With DFT (PBEsol), we obtain for Sb<sub>2</sub>Ga<sub>2</sub>S<sub>5</sub>Se in #5 a transverse speed of sound in a polycrystal of 1.839 km/s and an elastic Debye temperature of 211.6 K.
Calculations on Hf<sub>3</sub>Zr<sub>3</sub>FeSb<sub>2</sub> in #189 with DFT (PBEsol) yield a volume of 20 Å³ per atom.
With DFT (PBEsol), we obtain for Zr<sub>4</sub>Te<sub>5</sub>S in #12 a formation energy of -1.1 eV per atom.
Calculations on Mg<sub>4</sub>SnSiO<sub>8</sub> in #156 with r2SCAN meta-GGA yield a calculated smallest direct gap of 3.685 eV.
With DFT-LDA, we obtain for Ti<sub>5</sub>Fe<sub>3</sub> in #65 a lowest optical phonon at the zone centre (negative if imaginary) of 147.7 cm⁻¹.
Calculations on YInF<sub>6</sub> in #148 with SCAN (remark: doubtful: it includes the strain energy of another functional's geometry) yield a formation energy of -3.6 eV per atom.
With PET-OMat-S+D3(BJ) (machine-learned potential), we obtain for Mg<sub>2</sub>CdCl<sub>6</sub> in #12 a shear modulus (Hill average) of 12.28 GPa, a Young's modulus (Hill average) of 31.29 GPa and a Poisson's ratio (Hill average) of 0.274.
With r2SCAN meta-GGA, we obtain for PtNi2Ge4 in R-3m (+1.2% biaxial strain in the (0001) plane) a density of states within about 0.2 eV of the Fermi level of 0.324 states/eV per atom, an energy relative to the unstrained cell of 3.768 meV/atom and a mean in-plane stress, positive in tension of 3.212 GPa.
With BEEF-vdW, we obtain for Eu<sub>2</sub>AuZn<sub>2</sub>Sb<sub>3</sub> in #194 (at 0.5 GPa) a net magnetic moment of 1.7 μB per atom.
In experiments on unstrained CaTiO3 (Pnma), the band gap is 3.62 eV. With HSE06 hybrid DFT, we obtain for tetragonal calcium titanate (+1.6% uniaxial strain along [100]) a calculated band gap of 3.8 eV.
Experiment gives CdSe (F-43m) an electron mass of 0.119 m_e (film, doped, 10.5 nm, 4.2 K, cyclotron resonance). With DFT (PBEsol), we obtain for zinc-blende cadmium selenide a mean electron effective mass of 0.05 electron masses.
Calculations on Pd<sub>7</sub>In in #139 (-4.5% uniaxial strain along [001]) with GFN1-xTB (tight binding) yield an energy relative to the unstrained cell of 5.619 meV/atom and a uniaxial stress, positive in tension of -1.998 GPa.
Calculations on PtMn<sub>7</sub> in #187 with SevenNet-0 (machine-learned potential) yield a volume of 12 Å³ per atom.
With DFT (PBEsol), we obtain for Ta<sub>4</sub>MgC<sub>2</sub>As in #187 a lowest optical phonon at the zone centre (negative if imaginary) of 67.46 cm⁻¹.
Calculations on alpha-tungsten hexachloride (+4.5% shear strain between [1-100] and [11-20]) with HSE06+D3 (remark: doubtful) yield a mean electron effective mass of 1.35 electron masses.
Calculations on Mo<sub>2</sub>Co<sub>3</sub>Al in #65 with vdW-DF2 yield a volume of 13 Å³ per atom.
Calculations on CaScCu<sub>2</sub>Ge<sub>2</sub> in #164 with MACE-MPA-0 (machine-learned potential) (remark: without LO-TO splitting) yield a highest zone-center phonon frequency of 220 cm⁻¹.
With Stillinger-Weber (force field), we obtain for Cd<sub>2</sub>Zn<sub>4</sub>S<sub>2</sub>TeSe<sub>3</sub> in #8 (-1% uniaxial strain along [001]) an energy relative to the unstrained cell of 0.733 meV/atom and a uniaxial stress, positive in tension of -0.974 GPa.
With DFT (PBEsol), we obtain for Ba<sub>4</sub>SnGeBi<sub>4</sub> in #8 (+2.4% biaxial strain in the (010) plane) an energy relative to the unstrained cell of 6.245 meV/atom and a mean in-plane stress, positive in tension of 1.050 GPa.
Calculations on PbAg2SnS4 in Imma with r2SCAN meta-GGA yield a volume of 21 Å³ per atom.
With GW (G0W0 from r2SCAN), we obtain for Na<sub>2</sub>SeS in #186 (-1.6% biaxial strain in the (10-10) plane) a calculated smallest direct gap of 2.750 eV.
With GLLB-SC, we obtain for MgZn5Se2Te4 in P3m1 (+1.2% biaxial strain in the (0001) plane) a hole mass (harmonic mean over directions) of 0.318 m_e.
With HSE06+D3, we obtain for ZrTeFI in #6 a volume of 25 Å³ per atom.
Experiment gives unstrained SrSiO3 (C2/c) a volume of 14.87 Å³/atom (293 K, diffraction). Calculations on cubic perovskite strontium metasilicate (-0.5% biaxial strain in the (001) plane) with r2SCAN0 yield a volume of 10 Å³ per atom.
With r2SCAN meta-GGA, we obtain for ZrCo<sub>2</sub>Sb<sub>2</sub> in #164 (at 3 GPa) a volume of 18 Å³ per atom.
Calculations on sodium dichromate in #12 with r2SCAN meta-GGA (remark: doubtful) yield a hole mass (harmonic mean over directions) of 4.347 m_e.
With r2SCAN-L, we obtain for HfVMo<sub>2</sub>N<sub>4</sub> in #156 (+1% biaxial strain in the (0001) plane, other dimensions held) (remark: doubtful: the average over energy may be far from the value at the Fermi level itself, and can even change the other way) a density of states within about 0.2 eV of the Fermi level of 0.478 states/eV per atom.
Calculations on K5CuSb2 in R-3m with PET-OMat-S (machine-learned potential) yield a formation energy of -0.4 eV per atom.
Calculations on Ba<sub>2</sub>WCuO<sub>6</sub> in #139 (+2% biaxial strain in the (001) plane) with DFT (PBEsol) yield a net magnetic moment of 0.1 μB per atom.
With r2SCAN meta-GGA, we obtain for YSc2Al2N5 in R3m (-3% biaxial strain in the (0001) plane) a lattice constant a of 3.032 Å, a lattice constant c of 38.68 Å, a density of 4.898 g/cm³, a mean distance to the nearest neighbour of 2.150 Å, a shortest distance from Al to its first shell of neighbours of 2.072 Å and a longest distance from Al to its first shell of neighbours of 2.102 Å.
Calculations on Mn<sub>2</sub>Pd<sub>3</sub>Ge in #164 (at 6 GPa) with rVV10 yield a net magnetic moment of 1.4 μB per atom.
In the lab, Cu2CdGeS4 (orthorhombic wurtzite-like, Pmn21) at ambient pressure shows a band gap of 2.05 eV (quoted from earlier experiment). With DFT (PBEsol), we obtain for copper cadmium germanium sulfide in #31 (at 12 GPa) a calculated band gap of 1.0 eV.